First-principles data

compound  space group  system  expt.  theory  remark  result
Cu6AlSn  Pmm2  -  -  r2SCAN+D3(BJ)  doubtful: it includes the strain energy of another functional's geometry  enthalpy of formation -0.1 eV per atom
TaNb  Pm-3m  at 4 GPa  TaNb (alloy, Im-3m) at ambient pressure: Debye temperature 260 K (calorimetric, low-temperature specific heat)  PBE  -  elastic tensor component C44 51.98 GPa; Poisson's ratio (Voigt–Reuss–Hill average) 0.374; polycrystalline longitudinal sound velocity 4.631 km s⁻¹; transverse elastic wave velocity in the polycrystal 2.079 km s⁻¹; elastic Debye temperature θD 267.3 K
La2Ag4InGa  R-3m  -  -  PBE  -  enthalpy of formation -0.3 eV per atom
CsCl-type RhIn  Pm-3m  -  -  revPBE  -  computed VBM–CBM gap 0.0 eV
Pd2Co7Sn3  P3m1  -  -  PBEsol  -  average volume per atom 13 Å3/atom
Sc2HfO5  Cmc21  -3.6% strain applied along the [100] axis  -  PBEsol  doubtful  direction-averaged hole mass mh (harmonic mean) 1.181 mₑ
MgZn4Se3Te2  R3m  -  -  PBE  doubtful: it includes the strain energy of another functional's geometry  enthalpy of formation -0.6 eV per atom
CoTe2  -  2D sheet, in-plane εxx = εyy = -1%  -  AM05  -  density of states within about 0.2 eV of the Fermi energy 0.678 states/eV per atom; E_strained − E_unstrained 1.514 meV/atom; mean in-plane stress (σxx + σyy)/2 (negative in compression) -0.663 N/m
PdNi  R-3m  -  -  rSCAN  doubtful: it includes the strain energy of another functional's geometry  E − E(C2/m) 23.32 meV/atom
GaAlO3  R3c  (0001) in-plane biaxial strain of -3%  -  PBE  -  conduction-band effective mass 0.34 mₑ
Ba2ZrTiO6  P4mm  -3% biaxial strain in the (110) plane  -  PET-OMAD-S (machine-learned potential)  -  average volume per atom 13 Å3/atom
cubic perovskite NaTaO3  -  -1.5% strain applied along the [001] axis  -  SevenNet-0+D3(BJ) (machine-learned potential)  -  softest optical mode frequency at q = 0 (negative if unstable) -70.46 cm⁻¹
B2 CoAl  Pm-3m  at 5 GPa  -  PET-MAD-S 1.6 (machine-learned potential)  -  average volume per atom 11 Å3/atom
KLiPb2Cl6  P4/mmm  -  -  PET-MAD-S 1.6 (machine-learned potential)  -  average volume per atom 36 Å3/atom
FePt2Pd  P4/mmm  -  -  EAM (force field)  not the ground state  softest optical mode frequency at q = 0 (negative if unstable) 110.8 cm⁻¹
GeSiO4  Cmmm  -  -  LDA  -  enthalpy of formation -2.6 eV per atom
Cd2AsBr  P3m1  -  -  r2SCAN+rVV10  doubtful: the cell is unstable against strain in DFT  compression modulus 33 GPa
W3MnCo4P4  Pm  (010) in-plane biaxial strain of +1.6%  -  PBEsol  -  longest Mn–X distance (X = first-shell neighbor) 2.513 Å
AuInSn3  Cc  -  -  revPBE  -  density of states within about 0.2 eV of the Fermi energy 0.432 states/eV per atom
Ni2Cu5  C2/m  -  -  EAM (force field)  -  average volume per atom 12 Å3/atom
NbVNi6  C2/m  -  -  MACE-MPA-0 (machine-learned potential)  -  enthalpy of formation -0.3 eV per atom
Cd4Se3Te  P3m1  (0001) in-plane biaxial strain of +1.2%  -  HSE06  -  computed VBM–CBM gap 1.0 eV
GaAl2As2P  Cm  +3.6% strain applied along the [100] axis  -  PBE  -  average volume per atom 23 Å3/atom
GeSi2  P-3m1  (0001) in-plane biaxial strain of +3.6%  -  PBE  without LO-TO splitting  highest phonon wavenumber at q = 0 (without LO–TO splitting) 469 cm⁻¹